compound, symmetry, case, method, remark, formation energy from the elements [eV atom⁻¹], expt.
ordered CsSnI0.5Br2Cl0.5, "P4/mmm, #123", 1/1 SL, GGA-PBEsol, -, -1.34, -
HfNbC2, "P-6m2, #187", -, GGA-PBE, -, -0.61, -
LaThAg4, "P6/mmm, #191", 2/2 SL, PET-OMat-S (machine-learned potential), -, -0.24, -
Y2MnNiCo2, "Pmma, #51", 1/1 SL, MACE-MPA-0 (machine-learned potential), -, -0.19, -
HfTaNb2C4, "P-6m2, #187", 2/2 SL, GGA-PBEsol, doubtful: it includes the strain energy of another functional's geometry, -0.54, -
cubic LaAlO3, "Pm-3m, #221", -, GGA-PBE, -, -3.31, La2Al2O6 (R-3c): formation enthalpy = -3588 kJ/mol (298 K)
Ga2NP, "P3m1, #156", -, DFT-LDA, doubtful: it includes the strain energy of another functional's geometry, -0.38, -
β-SrSi2, -, -, GGA-PBEsol, -, -0.37, "formation enthalpy = -120.9 kJ/mol (298 K, Knudsen effusion mass spectrometry and weight loss)"
ordered Mo0.5W0.5GeSi, "Amm2, #38", 1/1 SL, r²SCAN, doubtful: it includes the strain energy of another functional's geometry, -0.17, -
ordered AgGa0.5Al0.5Se2, "I-4, #82", -, PET-OMAD-S (machine-learned potential), -, -0.49, -
CuNi2Ge2, Pmma, -, r²SCAN, -, -0.18, -
CsRbCa2Y2Te6, Amm2, 1 + 1 superlattice, MACE-MPA-0 (machine-learned potential), -, -1.35, -
VGeSi, F222, -, GGA-PBE, -, -0.26, -
CdSiN2, "P3m1, #156", -, GGA-PBEsol, -, -0.22, -
ordered In0.5Al0.25Ga0.25Sb, "Pm, #6", 1/1 SL, PET-OMAD-S (machine-learned potential), -, -0.08, -
Al2LaYO6, "R-3, #148", 2/2 SL, GGA-PBEsol, -, -3.41, -
InAlO3, P63/mmc, -, RPBE, doubtful: it includes the strain energy of another functional's geometry, -2.08, -
ordered Ba0.5Sr0.5PtAs0.5P0.5, "P-3m1, #164", 2/2 SL, GGA-PBE, -, -1.01, -
ZrS2, -, isolated sheet, PBE+D3(BJ), -, -1.59, -
Nb2CO, "R-3m, #166", -, GGA-PBEsol, -, -1.28, -
Ru2IrNi, "I4/mmm, #139", -, MACE-MPA-0 (machine-learned potential), -, 0.07, -
CeCu2SiGe, I4mm, -, GGA-PBEsol, -, -0.56, -
ordered Mo0.5W0.5O3, "P4mm, #99", 1/1 SL, GGA-PBEsol, -, -2.08, -
Zr2CoP, P21/m, -, MACE-MPA-0 (machine-learned potential), -, -0.95, -